Computed values

Formula  Symmetry  System  Functional  Remark  Theoretical electronic band gap [eV]  measured
Ru₂Pt  Immm, #71  (010) facet, 9.6 Å thick film  LDA+SOC  -  0.0  -
hexagonal lithium peroxide  P6₃/mmc, #194  (112̄0) facet, 4.7 Å thick film  DFT (PBE)  -  1.9  bulk LiO (P63/mmc): optical gap 3.0 eV (powder, 295 K, UV/Vis diffuse reflectance)
palladium diphosphide  C2/c, #15  (100) facet, 8.8 Å thick film  DFT (PBE)  -  0.0  bulk PdP2 (C2/c): band gap 0.65 eV
W₃S₄Se₂  Cm, #8  2D sheet, number of layers: 1  hybrid DFT (HSE06)  doubtful: the step to a band edge, which was taken from another method's bands, may not hold here  2.4  -
NiFe  R3̄m, #166  (112̄0) facet, 8.8 Å thick film  DFT (PBE)  -  0.0  -
ordered AlAs₀.₂₅P₀.₇₅  P4̄3m, #215  -  DFT (PBE)  -  1.3  -
ordered KCl₀.₅I₀.₅  R3̄m, #166  -  PBEsol+D3(BJ)  -  3.9  -
MoOS  F4̄3m, #216  (110) facet, 9.8 Å thick film  RPBE  -  0.0  -
BaSrMoO₄  I4mm, #107  -  DFT (r2SCAN)  -  0.0  -
HfSnS4  P2/m  sheet, 2 layers  hybrid DFT (HSE06)  -  1.1  -
ordered Al₀.₂₅Ga₀.₇₅N  Cm, #8  -  HSE06@PBE  -  3.7  Al0.25Ga0.75N (alloy): optical gap 4.2 eV (film, nanostructure, 10 K, approximate absorption edge, waveguide layer in GaN quantum dot heterostructure, photoluminescence excitation)
monoclinic HfO2  P21/c  -  HSE03  -  5.3  band gap 5.9 eV
ordered W₀.₅Mo₀.₅N  Imm2, #44  (100) facet, 8.6 Å thick film  DFT (PBEsol)  -  0.0  -
ordered Ga₀.₅Al₀.₅As  Pmn2₁, #31  (110) facet, 10.8 Å thick film  HSE06@PBE  -  1.5  -
rock-salt strontium sulphide  Fm3̄m, #225  -  hybrid DFT (HSE06)  -  3.5  band gap 4.3 eV (rock salt, indirect)
WTiIr₂O₈  Immm, #71  (001) facet, 9.8 Å thick film  DFT (PBE)  -  0.0  -
Y₃LuO₃S₃  Pm, #6  -  DFT (PBEsol)  -  2.0  -
wurtzite aluminum arsenide  -  -  SCAN  -  2.1  AlAs (F-43m): band gap 2.16 eV (298 K)
SnGeSe2  Pmc21  sheet, 3 layers  DFT (LDA)  -  0.5  -
B₂NP  R3m, #160  (112̄0) facet, 8.7 Å thick film  LAK  -  0.7  -
SiO2  P6422  -  RPBE  -  5.9  SiO2 (amorphous, fused silica): band gap 9.0 eV (298 K)
Hf2N2O  C2/m  (100) surface, 4.4 Å film  PBE0+D3(BJ)  -  3.1  -
W₂NbC₃  Cm, #8  -  DFT (PBE)  -  0.0  -
WMo₆  C2/m, #12  (110) facet, 8.7 Å thick film  DFT (PBE)  -  0.0  -
Ga₂Al₂SiO₈  C2/m, #12  -  r²SCAN+D4  -  4.5  -
Na4Cl3F  Pm-3m  -  r²SCANh  -  6.6  -
GdCo₄Ni  Cmmm, #65  -  DFT (PBEsol)  -  0.0  -
NbW  Cmme, #67  (110) facet, 9.2 Å thick film  DFT (PBE)  -  0.0  -
Ge₅SiAsP₅  Cm, #8  2D sheet, number of layers: 3  PBE+D3(BJ)  -  0.6  -
NiCo2SiGe  P3m1  (11-20) surface, 7.6 Å film  rSCAN  -  0.0  -
Ge3SSeTe  Cm  (010) surface, 4.0 Å film  HSE06@PBE  -  1.4  -
TiNiSi₄  R3̄m, #166  (112̄0) facet, 7.3 Å thick film  DFT (LDA)  -  0.0  -